compound & symmetry & system & method & remark & formation energy [eV/atom] & observed \\
\hline
Cs₂H₂SSe & P1̄, no. 2 & P1̄ configuration, 0% heteroatomic pairs & r2SCAN & doubtful: a label or description may not fit the structure that was computed & -0.9 & - \\
MoTa₂Ge₂Si₄ & C2, no. 5 & - & PET-OMat-S (machine-learned potential) & - & -0.3 & - \\
Zn₂MgF₆ & P3̄1m, no. 162 & - & RPA@r2SCAN & doubtful: it includes the strain energy of another functional's geometry & -3.0 & - \\
ordered Mg₀.₅Cd₀.₅BeSe₂ & P3m1, no. 156 & - & SevenNet-l3i5+D3(BJ) (machine-learned potential) & - & -0.7 & - \\
WTi2SiC4 & P3m1 & - & PBEsol & - & 0.1 & - \\
PbZnCu₂Se₃Te & Cm, no. 8 & - & r2SCAN & doubtful: it includes the strain energy of another functional's geometry & -0.4 & - \\
ordered Cu₂SnTe₂.₅S₀.₅ & Cm, no. 8 & - & rev-vdW-DF2 & doubtful: it includes the strain energy of another functional's geometry & -0.1 & - \\
MnTe & P6₃/mmc, no. 194 & - & SevenNet-l3i5 (machine-learned potential) & not the ground state & -0.1 & formation enthalpy -109 kJ/mol (at 298 K, from electromotive forces at 300–450 K) \\
CoIr₂Nb & Cmcm, no. 63 & - & PBEsol & - & -0.5 & - \\
HfAc₂N₂S₂ & I4/mmm, no. 139 & - & PBEsol & - & -2.0 & - \\
PbGeSe2 & R-3m & - & PBEsol & - & -0.4 & - \\
Nb₇C₂N₅ & Immm, no. 71 & Immm configuration, 43% heteroatomic pairs & PBEsol & - & -1.1 & - \\